Simulation summary

1. Cu2SiS3 [Imm2, orthorhombic]: r²SCAN average volume per atom 17.5 Å3/atom
2. CdLa3 [Pm-3m, cubic]: r²SCAN average volume per atom 32.5 Å3/atom
3. rock salt SrPo: r2SCAN+rVV10 average volume per atom 39.5 Å3/atom; vs experiment: volume 39.23 Å³/atom (diffraction)
4. InRhSc2 [Fm-3m, cubic]: r²SCAN average volume per atom 19.4 Å3/atom
5. AgPdMg2 [P4/mmm, tetragonal]: r²SCAN average volume per atom 16.9 Å3/atom
6. HgCu2O4 [P-1, triclinic]: r2SCAN+rVV10 average volume per atom 12.7 Å3/atom
7. Ir5Ge7 [I4mm, tetragonal]: r²SCAN average volume per atom 16.5 Å3/atom
8. PbGe3 [P-4m2, tetragonal]: r2SCAN+rVV10 average volume per atom 26.7 Å3/atom
9. AuTeSe [P2/c]: r2SCAN+rVV10 average volume per atom 24.8 Å3/atom
10. K-phase YSiO2N [C2/c, monoclinic]: r²SCAN average volume per atom 13.0 Å3/atom; vs experiment: volume 12.93 Å³/atom (296 K, diffraction)
11. Ni6MnGe [P4/mmm, tetragonal]: r²SCAN average volume per atom 11.1 Å3/atom
12. Pt2Se3 [R-3m]: vdW-DF-cx average volume per atom 19.7 Å3/atom
13. Hf5CrBa24O36 [P-1, triclinic]: r2SCANh average volume per atom 18.0 Å3/atom
14. TiSi2 [P6422], no spin: r²SCAN average volume per atom 14.0 Å3/atom; vs experiment: TiSi2 (Fddd): volume 14.14 Å³/atom (diffraction)
15. SnIn2MgAs4 [I-42m, tetragonal]: r2SCAN+rVV10 average volume per atom 27.7 Å3/atom
16. SnTiO4 [Cmmm, orthorhombic]: HSE average volume per atom 11.2 Å3/atom